When orthorhombic SnZnPb2S4 [Pmm2, orthorhombic] is calculated with DFT (r2SCAN), the crystal density is 6.210 g/cc, the mean nearest-neighbour distance is 2.678 Å, the lattice parameter along the a axis is 3.959 Å, the b lattice parameter is 5.799 Å, the c-axis length is 8.463 Å and the ⟨d_NN⟩ (Zn site, 6-fold coordination) is 2.762 Å.
We ran DFT (r2SCAN) on V2GeC [P63/mmc] and found that its crystal density is 6.597 g/cc, its mean nearest-neighbour distance is 2.177 Å, its lattice parameter along the a axis is 3.001 Å, its c-axis length is 12.04 Å and its ⟨d_NN⟩ (V site, 3-fold coordination) is 2.034 Å. In the lab, it shows a density of 6.49 g/cm³ (theoretical density from lattice parameters) and a = 3.003 Å (powder, X-ray diffraction).
We ran DFT (PBEsol) on trigonal Pb9Gd2La [P-3m1, trigonal] and found that its crystal density is 11.34 g/cc, its mean nearest-neighbour distance is 3.391 Å, its lattice parameter along the a axis is 6.838 Å, its c-axis length is 8.384 Å, its mean bond length at the Gd site for 12-fold coordination is 3.412 Å and its mean bond length at the La site for 12-fold coordination is 3.438 Å.
When tetragonal Al2InPAs2 [I-4m2, tetragonal] is calculated with DFT (PBEsol), the crystal density is 4.093 g/cc, the mean nearest-neighbour distance is 2.457 Å, the lattice parameter along the a axis is 4.059 Å, the c-axis length is 17.21 Å and the ⟨d_NN⟩ (In site, 4-fold coordination) is 2.598 Å.
We ran DFT (r2SCAN) on trigonal InLu2YMg2 [P3m1, trigonal] and found that its crystal density is 6.489 g/cc, its mean nearest-neighbour distance is 3.143 Å, its lattice parameter along the a axis is 5.254 Å, its c-axis length is 6.448 Å, its mean bond length at the Y site for 8-fold coordination is 3.230 Å and its mean bond length at the Lu site for 8-fold coordination is 3.215 Å.
When cubic cesium iodide [Fm-3m, cubic] is calculated with DFT (r2SCAN), the crystal density is 3.649 g/cc, the mean nearest-neighbour distance is 3.895 Å, the lattice parameter along the a axis is 7.791 Å and the shortest interatomic distance involving Cs is 3.895 Å. In the lab, it shows a = 7.66 Å (β, rock-salt). In the lab, CsI (CsCl type, Pm-3m) shows a density of 4.51 g/cm³.
When orthorhombic HfTi3C2N2 [Cmmm, orthorhombic] is calculated with DFT (r2SCAN), the crystal density is 7.463 g/cc, the mean nearest-neighbour distance is 2.156 Å, the lattice parameter along the a axis is 6.192 Å, the b lattice parameter is 8.675 Å, the c-axis length is 3.100 Å and the ⟨d_NN⟩ (Hf site, 6-fold coordination) is 2.221 Å.
We ran DFT (PBEsol) on orthorhombic PtIrCe [Imma, orthorhombic] and found that its crystal density is 16.12 g/cc, its mean nearest-neighbour distance is 2.818 Å, its lattice parameter along the a axis is 5.302 Å, its b lattice parameter is 5.403 Å, its c-axis length is 7.587 Å and its ⟨d_NN⟩ (Ce site, 16-fold coordination) is 3.175 Å.